Computed values

r2SCAN+D3(BJ)-ATM run on LaCuO3 in R-3c, Cl at the O position, 1/24 substitution finished: density of electronic states g(E) within roughly 0.4 eV on either side of the Fermi level = 0.261 states/eV per atom
hybrid DFT (HSE06) run on AuCu3Al2 in C2/c, Pt at the Au position, 1/8 substitution finished: density of electronic states g(E) within roughly 0.4 eV on either side of the Fermi level = 0.174 states/eV per atom
r2SCAN+rVV10 run on Mn in I-43m, substitutional Ag dopant (site 4 of 4), 1/29 substitution (remark: doubtful: the run may have ended in a false, metastable or unconverged electronic or spin state) finished: density of electronic states g(E) within roughly 0.4 eV on either side of the Fermi level = 1.101 states/eV per atom, spin polarisation near the Fermi level = -35.40 %, total magnetic moment per cell = 99.21 μ_B, maximum atom-resolved spin moment = 3.843 μ_B
DFT (PBEsol) run on TiV5Sn2O2 in Amm2 finished: density of electronic states g(E) within roughly 0.4 eV on either side of the Fermi level = 0.812 states/eV per atom
DFT (r2SCAN) run on Hf3AlCN in P-3m1, B at the C position, 1/8 substitution finished: unit cell dimension a = 3.245 angstrom, length of lattice vector c = 19.52 angstrom, ⟨dNN⟩ (dopant site, 6-fold coordination) = 2.305 angstrom, relative variation of the volume per atom = 0.582 %
SCAN+rVV10 run on PbBi3Fe3TiO12 in P1, neutral Pb-on-Bi antisite (site 2 of 3), 40 atoms per supercell, pure elements as reference (remark: not the ground state; doubtful: it includes the strain energy of another functional's geometry) finished: energy of formation = 0.49 eV
DFT (r2SCAN) run on Cs2RbFeF6(110) surface in Fm-3m, d_slab = 9.7 Å finished: surface formation energy = 0.36 J/m2
r2SCAN+rVV10 run on Pt3TiTeSe7 in Cm, two-dimensional (2D) nanosheet, 2-layer slab (remark: doubtful) finished: valence band maximum below the vacuum level = 5.59 eV
DFT (PBEsol) run on BaIrAs2 in Cmcm finished: density of electronic states g(E) within roughly 0.2 eV on either side of the Fermi level = 0.448 states/eV per atom, G_Hill = 34.21 GPa, Hill Young's modulus EH = 90.60 GPa, Poisson's ratio (Voigt–Reuss–Hill average) = 0.324, longitudinal wave speed cL in a polycrystal = 3.826 km s⁻¹, transverse acoustic velocity vT in polycrystalline form = 1.952 km s⁻¹
DFT (r2SCAN) run on B11 TiAu in P4/nmm finished: unit cell dimension a = 3.323 angstrom, length of lattice vector c = 6.096 angstrom [measured: a = 3.33 Å (TiCu type (B11), room-temperature phase)]
Hartree-Fock run on epsilon-In2S3, Y at the In position, 1/12 substitution finished: theoretical largest energy gap near the Fermi level = 7.832 eV, theoretical E_LUMO − E_HOMO = 7.832 eV [measured: undoped In2S3 (I41/amd): band gap = 2.12 eV (powder, optical characterisation)]
hybrid DFT (HSE06) run on Zr5FeSb3 in P6_3/mcm, Pb at the Sb position, 1/12 substitution finished: density of electronic states g(E) within roughly 0.4 eV on either side of the Fermi level = 0.490 states/eV per atom, spin polarisation near the Fermi level = 12.60 %
HSE06+D3(BJ) run on LaCO in C2/m finished: theoretical VBM–CBM gap = 4.38 eV
hybrid DFT (HSE06) run on CaH4O2BrCl in Cm finished: theoretical VBM–CBM gap = 6.28 eV
DFT (LDA) run on TaMn in Pm-3m, (110) surface, 10.7 Å film finished: density of electronic states g(E) within roughly 0.2 eV on either side of the Fermi level = 0.930 states/eV per atom
DFT (PBEsol) run on LaAlS3 in R-3c (remark: doubtful: the cell is unstable against strain in DFT) finished: elastic stiffness coefficient c44 = 9.39 GPa, Poisson's ratio (Voigt–Reuss–Hill average) = 0.409, longitudinal wave speed cL in a polycrystal = 5.041 km s⁻¹, transverse acoustic velocity vT in polycrystalline form = 1.977 km s⁻¹, θD^el = 246.1 K
DFT (LDA) run on HgZn2S2Se in P3m1, (11-20) surface, 6.0 Å film finished: electron affinity (EA) = 4.19 eV
DFT (r2SCAN) run on SrMg2Au4Al in R-3m finished: heat of formation = -0.60 eV/atom
DFT (r2SCAN) run on Fe(001) surface in Fm-3m, d_slab = 3.4 Å finished: density of electronic states g(E) within roughly 0.2 eV on either side of the Fermi level = 0.763 states/eV per atom, spin polarisation near the Fermi level = -65.65 %
OFR2 run on TaIr in Pmma, vanadium at the Ir position (site 1 of 2), 1/12 substitution finished: density of electronic states g(E) within roughly 0.4 eV on either side of the Fermi level = 0.797 states/eV per atom
DFT (PBEsol) run on BeAg2I4(101) surface in I-42m, d_slab = 5.6 Å finished: valence band maximum below the vacuum level = 5.92 eV
DFT (r2SCAN) run on NiCl2 in P6_3mc, Sb at the Ni position, 1/18 substitution finished: total magnetic moment per cell = 33 μ_B, maximum atom-resolved spin moment = 1.593 μ_B
SevenNet-l3i5+D3(BJ) (machine-learned potential) run on Sc5AlN6 in P-3m1, Y at the Sc position (site 3 of 3), 1/20 substitution finished: ΔE_sub = 1.29 eV
DFT (LDA) run on Co2Pt6Ni in Fmmm, neutral Pt vacancy defect (next to 3 Co, 1 Ni and 8 Pt), 27-atom supercell finished: density of electronic states g(E) within roughly 0.4 eV on either side of the Fermi level = 1.340 states/eV per atom, spin polarisation near the Fermi level = -33.95 %, total magnetic moment per cell = 19.34 μ_B, maximum atom-resolved spin moment = 1.991 μ_B
DFT (r2SCAN) run on Ti2WCu4Al(001) surface in P2_1/m, d_slab = 11.3 Å finished: density of electronic states g(E) within roughly 0.2 eV on either side of the Fermi level = 0.709 states/eV per atom
DFT (LDA) run on Sc2Ni2Zn in Immm, (010) surface, 10.2 Å film finished: density of electronic states g(E) within roughly 0.2 eV on either side of the Fermi level = 0.872 states/eV per atom
PET-OMat-S+D3(BJ) (machine-learned potential) run on Hf4SnSe10 in C2/m, neutral Se vacancy defect (site 3 of 5), 30 atoms per supercell, pure elements as reference finished: energy of formation = 2.91 eV
hybrid DFT (HSE06) run on BaSr2GaO4F in I4/mcm, Se substituting for O, 1 in 16 finished: theoretical largest energy gap near the Fermi level = 4.838 eV, theoretical E_LUMO − E_HOMO = 4.838 eV
DFT (PBEsol) run on B2 ScAg(110) surface in Pm-3m, d_slab = 12.0 Å finished: work function = 3.66 eV
hybrid DFT (HSE06) run on Ca5Se4Te in I4/m, (001) surface, 11.9 Å film finished: theoretical VBM–CBM gap = 3.00 eV
r2SCAN+rVV10 run on PdCo3SiGe3 in Cm, Pt at the Pd position, 1/4 substitution finished: density of electronic states g(E) within roughly 0.4 eV on either side of the Fermi level = 0.508 states/eV per atom
hybrid DFT (HSE06) run on Mg6CoSn2 in P-62m, neutral Sn-on-Mg antisite (13-fold site), 27-atom supercell (remark: doubtful) finished: total magnetic moment per cell = 3.344 μ_B